In (space group I4/mmm), +1% biaxial strain in the (110) plane / r2SCAN / bulk resistivity at room temperature 9.7 micro-ohm cm; vs measured: unstrained In (I4/mmm): resistivity = 8 μΩ cm (polycrystal, 273 K, handbook value)
tetragonal C1 N1 Nb2 Zr2 (space group P4mm) / PBEsol / bulk resistivity at room temperature 53.7 micro-ohm cm
tetragonal Mo1 Nb1 Ta1 (space group I4mm) / r2SCAN / bulk resistivity at room temperature 11.3 micro-ohm cm
hexagonal N2 Nb1 Ti1 (space group P-6m2) / r2SCAN / bulk resistivity at room temperature 69.5 micro-ohm cm
Ni3Si (space group Pm-3m), +1.6% uniaxial strain along [111] / r2SCAN (remark: doubtful) / bulk resistivity at room temperature 39.2 micro-ohm cm; vs measured: unstrained Ni3Si (Pm-3m): resistivity = 93 μΩ cm (293 K)
alpha′-Ag3In / PBEsol / bulk resistivity at room temperature 5.0 micro-ohm cm
Ag / r2SCAN / bulk resistivity at room temperature 1.8 micro-ohm cm; vs measured: resistivity = 1.59 μΩ cm (DC)
cubic H2 Mo1 (space group Fm-3m) / r2SCAN / bulk resistivity at room temperature 21.6 micro-ohm cm
hexagonal MgB2 / r2SCAN / bulk resistivity at room temperature 6.5 micro-ohm cm; vs measured: resistivity = 9.6 μΩ cm (polycrystal, 300 K)
Cu3Au-type ZrIr3 / r2SCAN / bulk resistivity at room temperature 9.3 micro-ohm cm
delta′-NbN (space group P63/mmc), +2% biaxial strain in the (0001) plane / r2SCAN / bulk resistivity at room temperature 18.9 micro-ohm cm; vs measured: unstrained NbN (phase not stated): resistivity = 58 μΩ cm
tetragonal Al2 Ta1 Ti1 (space group I4/mmm) / PBEsol / bulk resistivity at room temperature 18.8 micro-ohm cm